Crystal	Symmetry	System	Method	Remark	Result	lab value
CsAlS2	C2/c	-2.25% uniaxial strain along [010]	PBE0-1/3	-	computed band gap 5.9 eV	-
LaCu	P63/mmc	-	WC	-	average volume per atom 24 Å^3/atom	-
tetragonal trinickel aluminide	#139	-	RPA@PBEsol	doubtful: it includes the strain energy of another functional's geometry	E_form -0.4 eV atom⁻¹	Ni3Al (Pm-3m): formation enthalpy = -153 kJ/mol (298 K, Knudsen effusion mass spectrometry)
cubic Mn2CoIn	#216	-	LDA (VWN)	doubtful	magnetization M 0.5 Bohr magnetons per atom	saturation moment per atom = 0.475 μB (polycrystal, 5 K, SQUID)
hexagonal NbW3Se6Te2	#187	+1.6% strain along the [1-100] axis, no transverse cell relaxation	mBEEF	-	density of states N(E) averaged over approximately EF ± 0.4 eV 0.242 states/eV per atom	-
rhombohedral FrRb2Ag3Sb2	#166	-	PBEsol	-	hole effective mass (harmonic mean over directions) 0.569 m₀; modulus of rigidity (Hill average) 10.17 GPa; VRH-averaged elastic modulus E 26.08 GPa; c11 32.56 GPa; c12 12.22 GPa	-
La3Zr3Pd8	R3	on the lattice of La3Y3Pd8	HSE06	-	computed band gap 0.0 eV	-
hexagonal Mo4HfSiN2	#187	-	PBEsol	-	E_form -0.2 eV atom⁻¹	-